## AuGaSe₂ (space group P4₂/m, #84)
PET-OMat-S (machine-learned potential) results
mean atomic volume: 35 Å3/atom

## BaPb₃ (space group R-3m, #166), biaxially strained by +1.6% in the (0001) plane
MS2 results
theoretical band gap: 0.0 eV
experiment: unstrained BaPb3 (R-3m): band gap = 0 eV (a metal, no gap)

## Bi₃S₃O₂ (space group I4/mmm, #139), P = 3 GPa
HSE06+D3 results
length of lattice vector a: 3.884 angstrom
unit-cell parameter c: 41.62 angstrom
ρ_calc: 7.988 g/cc
average nearest-neighbor distance: 2.375 angstrom
minimum distance from O to its nearest neighbors: 2.313 angstrom
first-shell O bond distance (max.): 2.314 angstrom
experiment: Bi3S3O2 (I4/mmm) at ambient pressure: a = 3.967, c = 41.285 Å (diffraction)

## TaFeGa₅ (space group P4/mmm, #123), biaxially strained by -2.25% in the (001) plane
DFT-LDA results
mean atomic volume: 14 Å3/atom

## ReCoIn (space group I4mm, #107), at the lattice parameters of MnCoIn
DFT (PBEsol) results
electronic DOS in a window of about ±0.2 eV centered on the Fermi energy: 1.109 states/eV per atom
average band velocity magnitude at E_F: 2.457 10⁵ m/s

## Ba₃HfTi₂O₉ (space group Amm2, #38)
HSE06 hybrid DFT results
theoretical E_g (direct): 4.253 eV

## Co₄Ag₃ (space group R-3m, #166), -0.75% uniaxial strain parallel to [11-20]
EAM (force field) results
mean atomic volume: 14 Å3/atom

## Y6Co4AgAu (space group I4/mmm)
MACE-MPA-0 (machine-learned potential) results
elastic constant C44: 31.30 GPa
Poisson's ratio from the Hill-averaged bulk and shear moduli: 0.306
v_L (polycrystal): 4.145 km s⁻¹
aggregate shear-wave velocity V_S: 2.192 km s⁻¹
Debye temperature from elastic wave velocities: 266.1 K

## Co₂Ru₄Ni₆Cu₃ (space group C2/m, #12), uniaxially strained by -2.25% along [010], zero transverse strain
N12 results
electronic DOS in a window of about ±0.4 eV centered on the Fermi energy: 1.227 states/eV per atom
spin polarization near the Fermi level: -5.21 %
maximum spin magnetic moment on a single atom: 0.494 μ_B

## MnFePtCo (space group Imm2, #44), -2.4% uniaxial strain parallel to [100]
BEEF-vdW results
magnetic moment per atom: 0.0 μ_B/atom

## HfPdCu (space group I4mm, #107)
DFT (PBEsol) results
mean atomic volume: 16 Å3/atom

## BaCaAl₄O₈ (space group Pm, #6), biaxially strained by -2.25% in the (100) plane
DFT (PBEsol) results
remark: doubtful: two programs disagree under PBEsol
energy difference ΔE with respect to the unstrained lattice: 10.94 meV per atom

## TiFeAs (space group P-62m, #189)
PET-OMat-S (machine-learned potential) results
mean atomic volume: 14 Å3/atom

## W₆InSn (space group Pm-3, #200)
DFT (PBEsol) results
electronic DOS in a window of about ±0.2 eV centered on the Fermi energy: 0.531 states/eV per atom

## Cr₂O₃ (chromium(III) oxide) (space group Immm, #71), parallel spin alignment
r2SCAN meta-GGA results
mean atomic volume: 10 Å3/atom
experiment: Cr2O3 (R-3c): volume = 9.62 Å³/atom (diffraction)

## Ru4Cu (space group Immm), -2.4% biaxial strain in the (001) plane
DFT (PBEsol) results
electronic DOS in a window of about ±0.2 eV centered on the Fermi energy: 0.962 states/eV per atom
energy difference ΔE with respect to the unstrained lattice: 30.09 meV per atom
average in-plane normal stress (+ tensile, − compressive): -15.73 GPa

## FeAu₇ (space group Fm-3m, #225)
WC results
electronic DOS in a window of about ±0.2 eV centered on the Fermi energy: 0.976 states/eV per atom
spin polarization near the Fermi level: -66.67 %
maximum spin magnetic moment on a single atom: 3.082 μ_B

## Sr₂CoZnO₂S₂ (space group P3m1, #156)
DFT-LDA results
magnetic moment per atom: 0.4 μ_B/atom

## MgHgGe₂P₄ (space group I-4, #82), +1.2% uniaxial strain parallel to [001]
HSE06 hybrid DFT results
theoretical band gap: 1.9 eV

## Ag₂Al₂S₃Te (space group C2, #5), uniaxially strained by +1.6% along [001], zero transverse strain
MS-PBEl results
m_e*: 0.21 m₀

## Sc₃HfCo₄ (space group Pmmm, #47), AFM, alternating (010) planes
r2SCAN meta-GGA results
remark: doubtful: it includes the strain energy of another functional's geometry
ΔE vs. the FM-initialized calculation: 118.6 meV per Co atom

## UCuP₂ (space group I4/mmm, #139)
HISS results
theoretical band gap: 0.0 eV

## AuCl₃ (gold(III) chloride) (space group P2₁/c, #14)
rev-vdW-DF2 results
directionally averaged hole effective mass (harmonic mean): 1.832 m₀

## CdMg₄S₃Te₂ (space group Imm2, #44)
HSE06 hybrid DFT results
theoretical band gap: 2.3 eV